Formula & Symmetry & observed & Theory & Result \\
\hline
Mg2RhPt9 & P4/mmm, #123 & - & r²SCAN & largest spin moment within a sphere 0.99 μB \\
BaMn2Bi2 & I4/mmm & ordered moment = 3.83 μB (ThCr2Si2-type, single crystal, for Mn, 4 K, single-crystal neutron diffraction) & r2SCAN+rVV10 & largest spin moment within a sphere 4.25 μB \\
Fr2NaCrH6 & P-3m1, #164 & - & r²SCAN & largest spin moment within a sphere 2.18 μB \\
Na4NpO5 & I4/m & - & r2SCAN+U & largest spin moment within a sphere 1.02 μB \\
La2Y6Mg & Pnnm & - & r²SCAN & largest spin moment within a sphere 0.24 μB \\
Cm(CO3)F & P-62m & - & r²SCAN & largest spin moment within a sphere 6.42 μB \\
TiV & Pm, #6 & - & r²SCAN & largest spin moment within a sphere 2.01 μB \\
Fe4Rh5Ir4 & I4/m, #87 & - & r²SCAN & largest spin moment within a sphere 3.27 μB; best other order less best altermagnet -37 meV per magnetic atom \\
NpHI6 & C2/m, #12 & - & r2SCAN+rVV10 & largest spin moment within a sphere 2.80 μB \\
Cu2Co3O8 & P-1, #2 & - & r2SCAN+U & largest spin moment within a sphere 0.88 μB \\
Rb2NpBr6 & P4/mnc, #128 & - & r2SCAN+U & largest spin moment within a sphere 2.98 μB; mean spin splitting in the top 1 eV of filled states 0.008 eV; mean spin splitting in the bottom 1 eV of empty states 0.00 eV \\
Y3FeAl3Ge2 & P-62m, #189 & - & r²SCAN & largest spin moment within a sphere 2.09 μB \\
Ba3MgRu2O9 & P63/mmc & - & r²SCAN & largest spin moment within a sphere 1.40 μB; best other order less best altermagnet -27 meV per magnetic atom \\
HfZrFe & C2/m, #12 & - & r²SCAN & largest spin moment within a sphere 1.60 μB \\
Nb6FeP2 & P-62m, #189 & - & r²SCAN & largest spin moment within a sphere 1.04 μB \\
Mg2PuIrO8 & Cmmm, #65 & - & r²SCAN & largest spin moment within a sphere 1.31 μB \\